1. As1 P1 Sn1 Zn1 (I2₁2₁2₁, no. 24): HSE06 theoretical least direct gap 1.14 eV
2. Al1 C1 Li1 (P6₃mc, no. 186): HSE06+D3 theoretical least direct gap 4.24 eV, density 2.74 g/cm³, energy above competing phases 156 meV/atom
3. Pt1 Si1 Ti1 (F4̄3m, no. 216): r²SCANh theoretical least direct gap 2.65 eV, density 8.98 g/cm³, energy above competing phases -137 meV/atom
4. Cd1 Cu1 S4 Si1 Tl1 (P3₁, no. 144): HSE06 theoretical least direct gap 3.00 eV
5. La2MoO6 (I-42m): r²SCANh theoretical least direct gap 4.98 eV, theoretical band gap with spin-orbit coupling 4.85 eV, density 5.26 g/cm³, energy above competing phases 84 meV/atom; vs lab value: band gap = 3.65 eV (powder, absorption edge from reflection spectrum)
6. LaBiMgSiO6 (P21): HSE06 theoretical least direct gap 5.07 eV, density 7.40 g/cm³, energy above competing phases 108 meV/atom
7. Cu2ZnNiO4 (P4122): HSEsol theoretical least direct gap 3.41 eV, density 6.96 g/cm³, energy above competing phases 53 meV/atom
8. Cs3 Na2 O8 Tl1 V2 (Pm, no. 6): HSE06 theoretical least direct gap 5.36 eV, theoretical band gap with spin-orbit coupling 4.98 eV
9. O7 P2 Ti1 (Pba2, no. 32): HSE06 theoretical least direct gap 5.39 eV
10. ZnAlSbTe (Pmm2): HSE06 theoretical least direct gap 1.54 eV
11. Ge1 Se2 (Ibam, no. 72): HSE06 theoretical least direct gap 2.05 eV, theoretical band gap with spin-orbit coupling 1.82 eV; vs lab value: Ge1 Se2 (P21/c): band gap = 2.74 eV (at an unstated temperature); Ge1 Se2 (amorphous): optical gap = 2.25 eV
12. Co2 Se1 Sn1 Ti2 (P4̄m2, no. 115): HSE06 theoretical least direct gap 1.34 eV
13. Si2 Te3 (P3̄, no. 147): HSE06 theoretical least direct gap 2.74 eV, density 3.56 g/cm³, energy above competing phases -39 meV/atom; vs lab value: Si2 Te3 (hexagonal, P-31c): band gap = 1.89 eV, density = 4.5 g/cm³
14. Hg1 O3 Sb1 (P4₁2₁2, no. 92): HSE06 theoretical least direct gap 2.62 eV
15. ScAsTe3 (Pnma): HSE06 theoretical least direct gap 0.81 eV
16. Ho6IrO12 (R-3): HSE06 (remark: 4f levels left out) theoretical least direct gap 2.17 eV
17. F2 O1 (Aea2, no. 41): HSE06 theoretical least direct gap 5.64 eV
18. B1 O3 Rh1 (R3̄c, no. 167): HSE06 theoretical least direct gap 3.28 eV, theoretical band gap with spin-orbit coupling 3.19 eV, density 6.03 g/cm³, energy above competing phases -57 meV/atom
19. ZnGaAsS (Pmm2): HSE06 theoretical least direct gap 1.22 eV
20. Pb1 Sr2 (Pnma, no. 62): HSE06 theoretical least direct gap 0.26 eV
21. C1 Ga3 N3 Si1 (Pm, no. 6): HSE06 theoretical least direct gap 3.85 eV
22. Ca1 Cd1 O2 (R3̄m, no. 166): HSE06 theoretical least direct gap 3.92 eV; vs lab value: Cd0.5Ca0.5O (alloy, Fm-3m): optical gap = 2.83 eV
23. ordered Zr₀.₇₅Ti₀.₂₅O₂ (I4̄2m, no. 121): HSE06 theoretical least direct gap 5.26 eV, theoretical band gap with spin-orbit coupling 5.20 eV, density 5.67 g/cm³, energy above competing phases 34 meV/atom
24. Al1 Rh1 Ru3 Si1 Ti1 Zr1 (R3m, no. 160): HSE06 theoretical least direct gap 0.64 eV, density 8.82 g/cm³, energy above competing phases 37 meV/atom